Simulation summary

At the optB86b-vdW level, Ra2SrCaBr8 [C2/m] shows a cell volume per atom of 35.6 A^3/atom. According to HSE12s, AgAu [I4<sub>1</sub>/amd, no. 141] has a theoretical energy band gap of 0.00 eV. According to rVV10, TiF<sub>2</sub> (titanium(II) fluoride) [R3m, no. 160] has a cell volume per atom of 11.8 A^3/atom. In experiments on TiF2 (Fm-3m), the volume is 11.42 Å³/atom (diffraction). At the DFT-PBEsol level, ordered Mg<sub>0.8</sub>Zn<sub>0.2</sub>S [R3m, no. 160] (lattice fixed to that of Mg<sub>4</sub>ZnSe<sub>5</sub>) (remark: without LO-TO splitting) shows a maximum zone-center phonon frequency (no LO-TO splitting) of 347 cm-1. At the DFT-PBEsol level, L12 Ni<sub>3</sub>Ge ((111)-plane biaxial strain: -4.5%, cell clamped out of plane) shows a minimum optical phonon frequency ω<sub>min</sub> at the Γ point (imaginary modes negative) of 191.9 cm-1. According to DFT-r2SCAN, AgNaF<sub>2</sub> [R-3m, no. 166] has an E<sub>form</sub> of -2.03 eV atom⁻¹. According to DFT-r2SCAN, SrInAlGe2 [P3m1] has a minimum optical phonon frequency ω<sub>min</sub> at the Γ point (imaginary modes negative) of 62.14 cm-1. At the WC level, La3Au3Sb2AsH3 [R3] (remark: doubtful: it includes the strain energy of another functional's geometry) shows an energy of mixing ΔE<sub>mix</sub> (reference states: LaAuAsH and LaAuSbH, both in space group P3m1) of 2.753 meV per atom. According to DFT-r2SCAN, Ti2ZrN3 [I4/mmm] has a calculated density of 6.019 g/cm³, an average nearest-neighbor distance of 2.101 Å, a cell length a of 3.101 Å, a length of lattice vector c of 13.14 Å and an average Zr-site bond length (6 nearest neighbors) of 2.204 Å. At the HISS+SOC level, ZrHfY<sub>4</sub>P<sub>6</sub> [Cmmm, no. 65] shows a theoretical energy band gap of 0.00 eV. At the DFT-HSE06 level, Li2MgZnBi2 [P-4m2] (remark: without LO-TO splitting) shows a maximum zone-center phonon frequency (no LO-TO splitting) of 326 cm-1. At the DFT-PBEsol level, Ta3NbGa4 [Cm] shows a bulk modulus B of 182 GPa. According to DFT-PBEsol, MgCN<sub>2</sub> (magnesium carbodiimide) [R-3m, no. 166] (-1% (11-20) biaxial strain) has a cell volume per atom of 10.7 A^3/atom. At the AK13 level, Li<sub>2</sub>RbSb [Fm-3m, no. 225] shows a theoretical energy band gap of 2.38 eV. According to DFT-PBEsol, Al<sub>2</sub>AgLiS<sub>4</sub> [I-4, no. 82] has a C<sub>13</sub> of 51.06 GPa, a C<sub>33</sub> of 74.45 GPa, a C<sub>44</sub> of 30.78 GPa, a Hill-averaged Poisson ratio of 0.334, a v<sub>L</sub> (polycrystal) of 5.362 km s⁻¹ and a transverse sound velocity v<sub>t</sub> of the polycrystalline aggregate of 2.678 km s⁻¹. According to HISS, Ga<sub>2</sub>Na<sub>2</sub>S<sub>3</sub>Se [C2, no. 5] has a CBM effective mass of 0.28 m0. At the PET-OMat-S+D3(BJ) (machine-learned potential) level, ZrS<sub>3</sub> (zirconium trisulphide) [P2<sub>1</sub>/m, no. 11] (-1% uniaxial strain parallel to [100]) shows a ΔE vs. the undeformed cell of 0.719 meV per atom and a uniaxial stress σ (positive in tension) of -1.165 GPa. According to DFT-HSE06, AgLaAlCa [P4mm, no. 99] (remark: without LO-TO splitting) has a maximum zone-center phonon frequency (no LO-TO splitting) of 209 cm-1. According to DFT-r2SCAN, NbHfZr<sub>2</sub>Se<sub>8</sub> [C2/m, no. 12] (+2% (100) biaxial strain) has a density of states N(E) averaged over approximately E<sub>F</sub> ± 0.4 eV of 0.353 states/eV per atom. According to MACE-MPA-0 (machine-learned potential), CuK<sub>2</sub>F<sub>2</sub>Br<sub>2</sub> [C2/m, no. 12] has a cell volume per atom of 23.8 A^3/atom. At the WC level, ordered Sn<sub>0.25</sub>Ge<sub>0.5</sub>Si<sub>0.25</sub> [Pmm2, no. 25] shows a density of states N(E) averaged over approximately E<sub>F</sub> ± 0.4 eV of 0.063 states/eV per atom. According to DFT (LDA), Hf4PtPd [P4/mmm] (remark: doubtful: it includes the strain energy of another functional's geometry) has an E<sub>form</sub> of -0.62 eV atom⁻¹. At the DFT-PBEsol level, Ni2CuIn4 [I4/mmm] shows a bulk resistivity at room temperature of 11.8 μΩ cm. According to HSE03+SOC, IrSc<sub>2</sub>Mg [P4/mmm, no. 123] (remark: doubtful) has a mean magnitude of the group velocity on the Fermi surface of 5.457 10⁵ m/s. At the DFT-PBEsol level, Ag2GaAlSe4 [I-4] (remark: doubtful) shows a one-third of the trace of the high-frequency dielectric tensor of 8.609, an average lattice thermal conductivity at 300 K of 1.107 W/m·K, a lattice thermal conductivity perpendicular to the c axis at 300 K of 1.195 W/m·K, a κ<sub>L</sub> along the c axis at 300 K of 0.932 W/m·K, an average lattice thermal conductivity of the isotopically pure crystal at 300 K of 1.111 W/m·K and a static refractive index n(0) averaged over directions of 2.934. According to SCAN, AgTiB [Cmcm, no. 63] (-1.2% (100) biaxial strain) has a theoretical energy band gap of 0.00 eV. At the DFT-r2SCAN level, La3In2 [Immm] shows a cell volume per atom of 32.3 A^3/atom. At the DFT-PBEsol level, Heusler AlCo<sub>2</sub>Ta (-0.75% uniaxial strain parallel to [110]) shows a density of states N(E) averaged over approximately E<sub>F</sub> ± 0.2 eV of 0.445 states/eV per atom, a mean magnitude of the group velocity on the Fermi surface of 2.889 10⁵ m/s, a spin polarization near the Fermi level of 15.48 %, a largest atomic spin magnetic moment of 0.990 μB, a ΔE vs. the undeformed cell of 0.689 meV per atom and a uniaxial stress σ (positive in tension) of -2.177 GPa. In the lab, unstrained AlCo2Ta (Fm-3m) shows an ordered moment of 0.75 μB (for Co). At the DFT-r2SCAN level, PbHf<sub>4</sub>GeAs<sub>6</sub> [I-42m, no. 121] shows a cell volume per atom of 19.8 A^3/atom. According to SCAN0, AlNbO<sub>4</sub> (aluminium niobate) [P2/c, no. 13] (-2% (100) biaxial strain) has a theoretical energy band gap of 5.97 eV. According to DFT-PBEsol, AgYP [P-6m2, no. 187] has a minimum optical phonon frequency ω<sub>min</sub> at the Γ point (imaginary modes negative) of 82.22 cm-1. According to DFT-r2SCAN, Bi<sub>2</sub>Zn<sub>3</sub>Sr<sub>3</sub>Na<sub>3</sub>As [Imm2, no. 44] (remark: doubtful) has a CBM effective mass of 0.23 m0.